1. ilmenite-type ZnTiO3: HSE06 calculated least direct gap 4.79 eV; vs measured: band gap = 3.1 eV
2. La3SbO7 (space group Cmcm): r2SCANh calculated least direct gap 4.91 eV, calculated band gap with spin-orbit coupling 4.57 eV, density 6.57 g/cm³, energy above competing phases -77 meV/atom
3. MgSiSbP (space group I212121): r2SCANh calculated least direct gap 1.50 eV, density 3.42 g/cm³, energy above competing phases 113 meV/atom
4. AlSiS (space group R-3m): HSE06 calculated least direct gap 2.13 eV
5. La3Ga5SnO14 (space group P321): HSE06 calculated least direct gap 5.27 eV; vs measured: band gap = 4.6 eV (UV-vis absorption edge)
6. LiNbO3-type ZnGeO3: HSE06 calculated least direct gap 3.68 eV, calculated band gap with spin-orbit coupling 3.68 eV
7. AgAlS2 (space group P3m1): HSEsol calculated least direct gap 2.99 eV, density 4.63 g/cm³, energy above competing phases 51 meV/atom; vs measured: AgAlS2 (I-42d): band gap = 3.13 eV (single crystal, room-temperature gap); AgAlS2 (chalcopyrite, I-42d): density = 3.94 g/cm³
8. ordered Bi2Te2.5Se0.5 (space group Cm): HSE06 calculated least direct gap 0.83 eV